We ran r2SCAN, from the Fermi surface on epsilon-diiron nitride and found that its mean plasma frequency is 2.69 eV. We ran r²SCAN on Y4N2Te3 (C2/m, #12) and found that its volume is 25.4 Å³ per atom. We ran rev-vdW-DF2 on PbBr2 (lead dibromide) (P-3m1, #164) and found that its volume is 35.4 Å³ per atom. In experiments on PbBr2 (Pnma), the volume is 30.32 Å³/atom (diffraction). When Zn(OH)Br (Pna2_1, #33) is calculated with DD-r2SCANH with spin-orbit coupling, the theoretical band gap is 6.18 eV. When SiAs (silicon arsenide) (P6_3/mmc, #194) is calculated with r2SCAN+rVV10, the theoretical band gap is 0.58 eV. Experimentally, SiAs (C2/m) has a band gap of 1.45 eV (powder, diffuse reflectance). We ran GGA-PBEsol on HfZr3Sb2 (P-4m2, #115) and found that its resistivity at 300 K of a square wire 8 nm wide is 39.2 μΩ cm. We ran perturbation theory (r2SCAN) on YBiBr6 (R3, #146) (temperature: 300, bands: hse06, carriers: holes, doping: 19) and found that its electronic permittivity, as AMSET was given it is 3.9. We ran r²SCAN on PbO (lead monoxide) (P2_13, #198) and found that its change of the mean refractive index with pressure is 43.40 10⁻³ per GPa, its largest stress-optic coefficient is 25.59 per TPa, its largest acousto-optic figure of merit for longitudinal sound is 115.88 10⁻¹⁵ s³/kg and its largest Brillouin figure n⁷p²/ρv is 745 10⁻⁹ m² s/kg.